Computed values

Formula, Symmetry, Case, Method, Result, lab value
ordered ZnSe0.5Te0.5, P-6m2, -, revPBE, D(E) averaged from about 0.2 eV below to about 0.2 eV above EF 0.190 states/eV per atom; average electron speed at the Fermi level 4.847 10⁵ m/s, -
ordered GeS0.25Se0.25Te0.5, Pm, -, AM05, volume per atom 24.2 Å^3/atom, -
LaBi2O4Br, P4/mmm, -, MACE-MPA-0 (machine-learned potential), formation energy per atom -2.13 eV/atom, -
ordered Sn0.5Si0.25Ge0.25O2, Pmmm, -, r2SCAN, volume per atom 10.4 Å^3/atom, -
ordered Cd0.25Zn0.75O, Cm, "[100] axis strained by +2%, remaining dimensions unchanged", PET-OMAD-S+D3(BJ) (machine-learned potential), strain energy 2.867 meV per atom; uniaxial stress σ (positive in tension) 3.623 GPa, -
cubic CsMnF3, Pm-3m, -, PBEsol, "G_VRH 31.08 GPa; VRH Young's modulus 81.07 GPa; largest on-site spin moment 4.152 μ_B; Poisson's ratio (Hill) 0.304; speed of sound (longitudinal, polycrystalline) 4.623 km s⁻¹; polycrystalline shear wave velocity 2.452 km s⁻¹", "ordered moment 4.77 μB (for Mn, 10 K, neutron powder diffraction)"
chalcopyrite BeGeP2, -, uniaxial strain ∥ [001]: -1.5%, PBEsol, strain energy 1.579 meV per atom; uniaxial stress σ (positive in tension) -1.862 GPa, -
rhombohedral V2O3, -, "biaxial ε∥ = -2%, (10-10) plane", PBEsol, unit cell dimension c 13.96 angstrom; theoretical density 5.390 g/cm³; mean nearest-neighbor separation 1.929 angstrom; shortest V–neighbor distance in the first coordination shell 1.928 angstrom; largest V–ligand distance in the first coordination shell 2.012 angstrom; εzz (z normal to the (10-10) plane) 2.322 %, "unstrained V2O3 (corundum, R-3c): c = 14.002 Å (298 K), density 4.87 g/cm³ (given as specific gravity)"
Ta2H, C2/m, -, PBE, volume per atom 12.9 Å^3/atom, -
ordered Ba0.5Sr0.5Mg2Bi2, P-3m1, uniaxial strain ∥ [1-100]: +2.4%, HSE06@PBE, theoretical lowest direct bandgap 0.887 eV, -
ZrTiSi4, F222, +1.6% biaxial strain in the (010) plane, PBE, D(E) averaged from about 0.2 eV below to about 0.2 eV above EF 0.366 states/eV per atom; strain energy 9.510 meV per atom; mean in-plane stress (negative in compression) 5.917 GPa, -
Ta5AlC6, Pmmm, -, PET-MAD-S 1.6 (machine-learned potential), bulk modulus 274 GPa, -